First-principles data

Formula & Symmetry & System & Method & Remark & Result & measured \\
\hline
Sc$_{4}$PtCu$_{2}$Ga & R$\bar{3}$m & - & HSE06 & - & DOS within ~0.2 eV of E$_{F}$ 0.513 states/eV per atom & - \\
B1 niobium(IV) carbide & - & - & r²SCAN & - & DOS within ~0.2 eV of E$_{F}$ 0.352 states/eV per atom; mean carrier speed at the Fermi energy 8.438 10⁵ m/s; modulus of rigidity (Hill average) 210.9 GPa; VRH Young's modulus 516.5 GPa; second-order elastic constant C$_{11}$ 679.3 GPa; second-order elastic constant C$_{12}$ 129.3 GPa & shear modulus = 188 GPa (B1, 300 K), Young's modulus = 488 GPa (room-temperature experiment of Brown et al. 1966), C11 = 620 GPa (rock salt, single crystal), C12 = 200 GPa (rock salt, single crystal) \\
Pb5SSeTe3 & R3m & - & LDA & doubtful: it includes the strain energy of another functional's geometry & ΔH$_{f}$ -0.19 eV atom⁻¹ & - \\
Mg$_{2}$Cd$_{3}$S$_{3}$Se$_{2}$ & R3m & - & PET-OMat-S (machine-learned potential) & - & bulk elastic modulus 49 GPa & - \\
lithium orthoniobate (Li$_{3}$NbO$_{4}$) & I$\bar{4}$3m & - & HSE06 & - & computed lowest direct band-gap energy E$_{dir}$ 5.653 eV; median optical transition energy 10.53 eV & - \\
Sr4Sb2Se & I4/mmm & - & SevenNet-l3i5 (machine-learned potential) & without LO-TO splitting & highest phonon wavenumber at q = 0 (without LO–TO splitting) 236 cm⁻¹ & - \\
HfAuAg$_{4}$ & F$\bar{4}$3m & - & PBEsol & - & DOS within ~0.2 eV of E$_{F}$ 0.571 states/eV per atom & - \\
C$_{4}$H$_{4}$P$_{8}$ & P2$_{1}$/c & - & r²SCAN+D3(BJ) & doubtful: it includes the strain energy of another functional's geometry & ΔH$_{f}$ 0.22 eV atom⁻¹ & - \\
VMo$_{5}$Sn$_{2}$ & P$\bar{4}$m2 & - & r²SCAN & - & volume per atom 16.3 Å^3/atom & - \\
MgTa$_{2}$B$_{6}$ & P6/mmm & - & GAM & - & second-order elastic constant C$_{33}$ 561.4 GPa; second-order elastic constant C$_{44}$ 332.6 GPa; ν$_{H}$ 0.126; isotropic aggregate V$_{P}$ 8.571 km/s; S-wave velocity of the polycrystalline material 5.607 km/s; elastic Debye temperature θ$_{D}$ 889.8 K & - \\
FeCo$_{4}$Mn & P6/mmm & - & HSE06 & - & DOS within ~0.2 eV of E$_{F}$ 0.490 states/eV per atom; spin polarisation of the electronic states near the Fermi level -57.55 %; largest local spin magnetic moment μ$_{spin}$ 3.781 μB & - \\
Ca$_{3}$In$_{2}$O$_{6}$ & I4/mmm & at 3 gigapascals & HSE06 & - & computed lowest direct band-gap energy E$_{dir}$ 3.452 eV; median optical transition energy 9.083 eV & - \\